NiS (nickel(II) sulfide) (space group P2₁3, No. 198) was studied in r²SCAN, quasi-harmonic to first order, where its mean linear thermal expansion at 300 K by r2SCAN equals 9.6 10⁻⁶/K, its mean linear thermal expansion from 300 to 1000 K by r2SCAN equals 10.5 10⁻⁶/K, its mean Grüneisen parameter at 300 K by r2SCAN equals 0.92 and its thermal pressure coefficient at 300 K by r2SCAN equals 2.28 MPa/K. In the lab, NiS (R3m) shows a linear thermal expansion coefficient of 14.5 10⁻⁶/K (295 K).
GdO₁₉Ta₇ (space group P6̄c2, No. 188) was studied in r²SCAN, quasi-harmonic to first order, where its mean linear thermal expansion at 300 K by r2SCAN equals 5.7 10⁻⁶/K, its mean linear thermal expansion from 300 to 1000 K by r2SCAN equals 6.8 10⁻⁶/K, its mean Grüneisen parameter at 300 K by r2SCAN equals 1.37 and its thermal pressure coefficient at 300 K by r2SCAN equals 3.42 MPa/K.
MgZn2-type DyMg₂ was studied in r²SCAN, quasi-harmonic to first order, where its mean linear thermal expansion at 300 K by r2SCAN equals 14.9 10⁻⁶/K, its mean linear thermal expansion from 300 to 1000 K by r2SCAN equals 15.7 10⁻⁶/K, its mean Grüneisen parameter at 300 K by r2SCAN equals 1.27 and its thermal pressure coefficient at 300 K by r2SCAN equals 1.97 MPa/K.
Within r²SCAN, quasi-harmonic to first order, CoB (cobalt monoboride) (space group Pnma, No. 62) is found to have a mean linear thermal expansion at 300 K by r2SCAN of 7.5 10⁻⁶/K, a mean linear thermal expansion from 300 to 1000 K by r2SCAN of 9.4 10⁻⁶/K, a mean Grüneisen parameter at 300 K by r2SCAN of 1.79 and a thermal pressure coefficient at 300 K by r2SCAN of 7.04 MPa/K.
Cu₄Sn₂Sr (space group I4/mcm, No. 140) was studied in r²SCAN, quasi-harmonic to first order, where its mean linear thermal expansion at 300 K by r2SCAN equals 17.5 10⁻⁶/K, its mean linear thermal expansion from 300 to 1000 K by r2SCAN equals 18.0 10⁻⁶/K, its mean Grüneisen parameter at 300 K by r2SCAN equals 1.97 and its thermal pressure coefficient at 300 K by r2SCAN equals 4.27 MPa/K.
Within r²SCAN, quasi-harmonic to first order, LiCa3Al6O12 (space group R3m) is found to have a mean linear thermal expansion at 300 K by r2SCAN of 3.8 10⁻⁶/K, a mean linear thermal expansion from 300 to 1000 K by r2SCAN of 5.8 10⁻⁶/K, a mean Grüneisen parameter at 300 K by r2SCAN of 0.31 and a thermal pressure coefficient at 300 K by r2SCAN of 0.53 MPa/K.
Ag₆Cu₂Si₂Zn₃ (space group P4̄3m, No. 215) was studied in r²SCAN, quasi-harmonic to first order, where its mean linear thermal expansion at 300 K by r2SCAN equals 21.6 10⁻⁶/K, its mean Grüneisen parameter at 300 K by r2SCAN equals 2.64 and its thermal pressure coefficient at 300 K by r2SCAN equals 6.91 MPa/K.
Within r²SCAN, quasi-harmonic to first order, Be₃O₁₃Si₃Zn₄ (space group P4̄3n, No. 218) is found to have a mean linear thermal expansion at 300 K by r2SCAN of 3.8 10⁻⁶/K, a mean linear thermal expansion from 300 to 1000 K by r2SCAN of 5.7 10⁻⁶/K, a mean Grüneisen parameter at 300 K by r2SCAN of 0.66 and a thermal pressure coefficient at 300 K by r2SCAN of 1.61 MPa/K.